Computed values

compound; symmetry; case; experiment; theory; remark; result
trigonal Ta3Mo3Al2C4; P-3m1, trigonal; -; -; PET-OMat-S (machine-learned potential); -; enthalpy of formation -0.35 eV per atom
tetragonal ZrZn5Ga; P4/mmm, tetragonal; -; -; DFT (PBEsol); -; wavenumber of the lowest-lying optical phonon at the Brillouin zone centre (negative if imaginary) 60.01 cm-1
hexagonal V4SnC2Se; P-6m2, hexagonal; -; -; hybrid DFT (HSE06); -; computed energy band gap 0.00 eV
tetragonal ScRhNi2; P4/mmm, tetragonal; -; -; SevenNet-0 (machine-learned potential); -; wavenumber of the lowest-lying optical phonon at the Brillouin zone centre (negative if imaginary) 119.9 cm-1
monoclinic HgCN2 (mercuric cyanamide); P21/c, monoclinic; +1.2% axial strain in the [001] direction; -; hybrid DFT (HSE06); -; computed direct band gap 3.448 eV
cubic Na2Rh; Fm-3m, cubic; pressurized to 2 GPa; -; TASK; -; computed energy band gap 0.00 eV
monoclinic PbMg4S3Se2; C2/m, monoclinic; -; -; DFT (r2SCAN); -; "ρ_calc 4.474 g/cm3; avg. NN distance rNN 2.650 angstrom; lattice parameter a 12.87 angstrom; lattice constant b 3.833 angstrom; lattice parameter c 9.616 angstrom; β angle of the conventional unit cell 119.1 deg"
trigonal Hf2SnSe6; P-3m1, trigonal; -; -; DFT (PBEsol); doubtful: it includes the strain energy of another functional's geometry; enthalpy of formation -1.00 eV per atom
Heusler MgNi2In; -; -; -; DFT (r2SCAN); -; electron mean free path at room temperature 15.52 nm
tetragonal TaAu; P4/nmm, tetragonal; -; -; MACE-MPA-0 (machine-learned potential); -; wavenumber of the lowest-lying optical phonon at the Brillouin zone centre (negative if imaginary) 30.07 cm-1
monoclinic MgTiO3 (magnesium titanium trioxide); C2/m, monoclinic; -; MgTiO3 (R-3): highest zone-centre phonon = 714 cm⁻¹ (powder, 293 K, Raman spectroscopy); PET-OMAD-S (machine-learned potential); without LO-TO splitting; maximum zone-center phonon frequency (no LO-TO splitting) 831 cm-1
orthorhombic Pt4AgTiCu4; Pmmm, orthorhombic; pressurized to 20 GPa; -; DFT (PBEsol); -; wavenumber of the lowest-lying optical phonon at the Brillouin zone centre (negative if imaginary) 51.41 cm-1